DFT results

AgInTe4Zn2 (No. 82) by r2SCAN+rVV10 => volume 30.6 Å3/atom
Na3AlH6 (P21/c) by r2SCAN => ρ 1.52 g cm⁻³, formation energy with respect to competing phases -13 meV/atom, energy of cohesion 2.35 eV per atom [experiment: density 1.45 g/cm³]
Ga5NiSc (No. 123) by r2SCAN => ΔEf -0.47 eV per atom
Au2Ge2Sr (No. 139) by PBE => volume 22.1 Å3/atom [experiment: volume 21.05 Å³/atom (diffraction)]
Cl6Rb2Tc (No. 225) by r2SCAN+rVV10 => current spin polarization along the optimal direction 0.0 %, max. AM spin splitting 0.00 eV, average altermagnetic spin splitting 0.000 eV
Mn3N4 (No. 227) by r2SCAN => ΔEf -0.35 eV per atom
CeF8Hg2 (No. 121) by r2SCAN+rVV10 => ΔEf -2.69 eV per atom
CrOCl (Pmmn) by PBE+U => computed smallest direct band-gap energy Eg,dir 1.66 eV [experiment: band gap 3.2 eV]
BaCaCl6Cs2 (No. 225) by r2SCAN0 => ΔEf -2.65 eV per atom
AlHSe (C2) by r2SCAN+rVV10 => ρ 3.50 g cm⁻³, energy of cohesion 3.50 eV per atom
PdCrF6 (P-1) by r2SCAN => ρ 4.72 g cm⁻³, formation energy with respect to competing phases 31 meV/atom, energy of cohesion 3.87 eV per atom
F6HfNa2 (No. 189) by r2SCAN => ρ 5.63 g cm⁻³, formation energy with respect to competing phases 19 meV/atom, energy of cohesion 5.17 eV per atom
Tl2S (P-3m1) by r2SCAN => ΔEf -0.43 eV per atom [experiment: Tl2S (anti-CdI2 type): formation enthalpy -97 kJ/mol]
N2SrZr (No. 166), spin-paired calculation by r2SCAN => volume 14.6 Å3/atom
CaC2-type BaC2 by r2SCAN+rVV10 => ρ 3.92 g cm⁻³, energy of cohesion 5.96 eV per atom [experiment: density 3.895 g/cm³ (tetragonal, X-ray)]
BMnO4 (No. 82) by PBE => volume 12.6 Å3/atom
FeO6Sr2V (No. 225) by r2SCAN => volume 11.6 Å3/atom
Li5DyS4 (R3m) by r2SCAN => volume 18.2 Å3/atom
RbYbBr3 (P4/mbm) by r2SCAN+rVV10 => ΔEf -2.12 eV per atom
Li2Ni3O8Rh (No. 12) by r2SCAN+U => ΔEf -1.26 eV per atom
BCu2S4Y (No. 121) by HSE06 => computed smallest direct band-gap energy Eg,dir 0.87 eV, ρ 4.48 g cm⁻³, formation energy with respect to competing phases 54 meV/atom
AlF3 (No. 155) by r2SCAN => volume 11.1 Å3/atom [experiment: volume 10.86 Å³/atom (diffraction)]
CsN3 (No. 12) by G0W0 with the Bethe-Salpeter equation (from r2SCAN) (remark: estimated for the indirect exciton, with the direct one at 4.69 eV) => computed optical bandgap at the G0W0/BSE level 4.51 eV
GeLi2Ni (No. 216) by r2SCAN => volume 12.1 Å3/atom